Computed values

We ran HSE06 on Pb substituting for Hg in β-HgS (F-43m) (1 in 16) and found that its calculated width of the largest electronic gap close to EF is 0.794 eV and its calculated energy gap between occupied and unoccupied states is 0.794 eV. Experiment gives HgS (F-43m) an optical gap of 0.54 eV (film, absorption edge from transmission and reflection).
We ran HSE06 on Si substituting for N (site 1 of 2) in orthorhombic ZnGeN2 (Pna21) (1 in 16) and found that its calculated width of the largest electronic gap close to EF is 1.287 eV, its calculated energy gap between occupied and unoccupied states is 1.287 eV, its M_tot per cell is 1 Bohr magnetons and its largest atomic spin magnetic moment is 0.256 Bohr magnetons. In experiments on undoped ZnGeN2 (Pna21), the band gap is 3.4 eV (direct).
When GeSb4STe6 (No. 164) is calculated with HSE06, the calculated width of the largest electronic gap close to EF is 0.496 eV and the calculated energy gap between occupied and unoccupied states is 0.496 eV.
We ran SOGGA11 on an indium dopant on a silicon site in MgSr2BaSi2O8 (No. 164) (1 out of 6) and found that its calculated width of the largest electronic gap close to EF is 3.706 eV and its calculated energy gap between occupied and unoccupied states is 0.584 eV.
When a gallium dopant on a niobium site in double perovskite strontium aluminum niobate (1 out of 4) is calculated with r²SCAN+rVV10, the calculated width of the largest electronic gap close to EF is 3.270 eV and the calculated energy gap between occupied and unoccupied states is 0.000 eV.
We ran HSE06+D3(BJ) on Zr2S3Te (C2/m) and found that its calculated width of the largest electronic gap close to EF is 0.448 eV and its calculated energy gap between occupied and unoccupied states is 0.448 eV.
We ran HSE06 on a sodium dopant on a strontium site in SrY2O4 (strontium yttrium oxide) (No. 63) (x_Na = 25%) and found that its calculated width of the largest electronic gap close to EF is 3.638 eV, its calculated energy gap between occupied and unoccupied states is 0.966 eV, its M_tot per cell is 1 Bohr magnetons and its largest atomic spin magnetic moment is 0.453 Bohr magnetons. Experiment gives undoped SrY2O4 (Pnma) a band gap of 6.1 eV (vacuum-ultraviolet reflectance).
We ran HSE06 on Cd2YSbO6 (No. 146) and found that its calculated width of the largest electronic gap close to EF is 3.540 eV and its calculated energy gap between occupied and unoccupied states is 3.540 eV.
We ran TASK on AlGa5N5P (No. 8) and found that its calculated width of the largest electronic gap close to EF is 0.767 eV and its calculated energy gap between occupied and unoccupied states is 0.767 eV.
When W substituting for Al in MgAl2O4 (Cmcm) (1 in 12) is calculated with PBEsol, the calculated width of the largest electronic gap close to EF is 2.744 eV and the calculated energy gap between occupied and unoccupied states is 0.676 eV.
We ran PBE0 on CoRb2Se2 (No. 72) (remark: not the ground state) and found that its calculated width of the largest electronic gap close to EF is 3.336 eV, its calculated energy gap between occupied and unoccupied states is 3.336 eV and its largest atomic spin magnetic moment is 2.614 Bohr magnetons.
When a neutral titanium antisite on the zirconium site in TiZrSr2O6 (No. 12) (40-atom supercell) is calculated with r²SCAN+D3(BJ)-ATM, the calculated width of the largest electronic gap close to EF is 2.694 eV and the calculated energy gap between occupied and unoccupied states is 2.694 eV.
When Mo2VTiO10 (No. 75) is calculated with PBE0 (remark: doubtful), the calculated width of the largest electronic gap close to EF is 3.366 eV.
We ran HSE06 on a titanium dopant on a cadmium site in cadmium germanium phosphide chalcopyrite (1 out of 8) and found that its calculated width of the largest electronic gap close to EF is 1.375 eV, its calculated energy gap between occupied and unoccupied states is 1.375 eV, its M_tot per cell is 2 Bohr magnetons and its largest atomic spin magnetic moment is 1.401 Bohr magnetons. When undoped CdGeP2 (I-42d) is measured, the band gap is 1.8 eV.
We ran HSE06 on an indium dopant on a cadmium site in HgCdS2 (No. 122) (1 out of 8) and found that its calculated width of the largest electronic gap close to EF is 1.062 eV and its calculated energy gap between occupied and unoccupied states is 0.000 eV.
When MgS (magnesium sulfide) (No. 59) is calculated with HSEsol, the calculated width of the largest electronic gap close to EF is 4.314 eV and the calculated energy gap between occupied and unoccupied states is 4.314 eV.